First-principles data

GaN (Fmm2); rVV10; average volume per atom: 14.4 Å³/atom [measured: GaN (P63mc): volume 11.52 Å³/atom (diffraction)]
Ga4InAs5 (Cm); GFN1-xTB (tight binding); Voigt–Reuss–Hill shear modulus: 26.60 GPa; E_VRH: 69.38 GPa; Poisson's ratio (Hill): 0.304; empirically predicted hardness H_V: 4.017 GPa; speed of sound (longitudinal, polycrystalline): 4.234 km/s; polycrystalline shear wave velocity: 2.246 km/s
PdCu5Sn2 (Pmm2); TPSS; density of states within about 0.2 eV of the Fermi energy: 0.305 states/eV per atom
C4H10N2O4 (Pccn); r2SCAN+D3(BJ)-ATM; m_e*: 2.95 m_e
Bi2NaLiS4 (P2/m); DFT-PBEsol; minimum optical phonon frequency ω_min at the Γ point (imaginary modes negative): 46.57 1/cm; average ε_∞: 9.247; long-wavelength refractive index n_∞ averaged over polarisation directions: 3.041
CuCoO4 (Cmmm); DFT-r2SCAN; average volume per atom: 9.2 Å³/atom
CO2 (Pbcn), at 4 gigapascals; r2SCAN+D4; m_e*: 0.75 m_e
C4H5N3O2 (P1); optPBE-vdW; average volume per atom: 9.7 Å³/atom [measured: volume 9.69 Å³/atom (105 K, diffraction)]
AgCrTa2 (P4/mmm); MACE-MPA-0 (machine-learned potential) (remark: doubtful: it relaxed to a cell whose proportions differ from the given one's by over 8%); minimum optical phonon frequency ω_min at the Γ point (imaginary modes negative): 63.33 1/cm
Cd3V (Pm-3m), uniaxially strained by -1% along [110]; DFT-r2SCAN (remark: not the ground state); net magnetization: 0.76 μB per atom
In2Al6AsPSb6 (Cm), -1.5% biaxial strain in the (001) plane; DFT-PBEsol; average volume per atom: 27.9 Å³/atom
Al2STe2 (Imm2); WC; harmonic average of the effective mass of holes over crystal directions: 0.489 m_e
Ir2Ta (Fd-3m); DFT-r2SCAN; density of states within about 0.2 eV of the Fermi energy: 1.161 states/eV per atom; Voigt–Reuss–Hill shear modulus: 136.2 GPa; E_VRH: 357.7 GPa; c11: 455.1 GPa; c12: 250.9 GPa; c44: 165.2 GPa
Cu3Pt6WMo2 (Cmmm); WC; density of states within about 0.4 eV of the Fermi energy: 0.557 states/eV per atom
Pt4Y5 (C2/m); DFT-r2SCAN; ρ_calc: 9.380 g/cm³; average nearest-neighbour interatomic distance: 2.881 Å; cell parameter a: 10.43 Å; length of lattice vector b: 3.784 Å; length of lattice vector c: 11.38 Å; β angle of the conventional unit cell: 105.2 degrees
Al4Ni3Ru (P4/mmm); PET-OMat-S (machine-learned potential); average volume per atom: 12.4 Å³/atom
In3GaN2Sb2 (Pm); r2SCAN+rVV10; density of states within about 0.2 eV of the Fermi energy: 0.264 states/eV per atom
WNb3Se6 (R3); PET-OMAD-S (machine-learned potential) (remark: doubtful: it relaxed to a cell whose proportions differ from the given one's by over 8%); bulk modulus B: 114 GPa
ZnIrBa2O6 (Fm-3m); DFT-HSE06; maximum local spin moment: 1.612 μB
IrAsTe (Pca21); DFT-PBEsol; minimum optical phonon frequency ω_min at the Γ point (imaginary modes negative): 101.7 1/cm; strong-absorption onset (α = 10 μm⁻¹): 1.687 eV; R at 589 nm: 52.40 %; refractive index n (λ = 589 nm): 5.846; extinction coefficient k at 589 nm: 1.502; refractive index n (λ = 193 nm): 1.435
Zn4MgSe4Te (Imm2); DFT-PBEsol; enthalpy of formation: -0.70 eV per atom
Ta2Li2Se3S (P3m1); optB88-vdW; m_e*: 0.46 m_e
β-O, +1% biaxial strain parallel to (0001); DFT (LDA) (remark: doubtful); harmonic average of the effective mass of holes over crystal directions: 3.124 m_e
Ba3CaS4 (Pm-3m); evGW@r2SCAN; theoretical electronic band gap: 4.01 eV
CsCl-type InLa (Pm-3m); DFT-PBEsol; enthalpy of formation: -0.53 eV per atom
Al3Co4Nb (I4/mmm), +2% biaxial strain in (001), no Poisson relaxation; DFT-r2SCAN; net magnetization: 0.29 μB per atom
In3Co3Pt2 (P-62m); PBEsol+DMFT; largest persistent d-electron local moment in the paramagnet: 1.237 μB; instantaneous d-shell moment (maximum over sites): 1.725 μB; quasiparticle mass renormalisation: 4.086
IrMn4Ta5 (P4/mmm), uniaxially strained by -1.2% along [110]; DFT-r2SCAN; cell parameter a: 3.025 Å; length of lattice vector c: 15.82 Å; ρ_calc: 15.11 g/cm³; average nearest-neighbour interatomic distance: 2.628 Å; shortest Ir nearest-neighbour distance: 2.788 Å; d_max from Ir to its first coordination shell: 3.315 Å
V5B6 (Cmmm); SOGGA (remark: doubtful: it includes the strain energy of another functional's geometry); enthalpy of formation: -0.92 eV per atom
C10H10F4N2Pt (C2/m); HISS; theoretical electronic band gap: 2.54 eV
Sc4CSeS2 (Cmme); DFT-PBEsol; density of states within about 0.4 eV of the Fermi energy: 0.345 states/eV per atom; Voigt–Reuss–Hill shear modulus: 72.83 GPa; E_VRH: 178.0 GPa; largest normal-mode wavenumber at the simulation cell's Brillouin-zone center: 531.1 1/cm; energy relative to the I4/mmm ordering: 13.97 meV per atom; Poisson's ratio (Hill): 0.222
Cu2Co2Ti3 (I4/mmm); EAM (force field) (remark: without LO-TO splitting); highest phonon wavenumber at q = 0 (without LO–TO splitting): 280 1/cm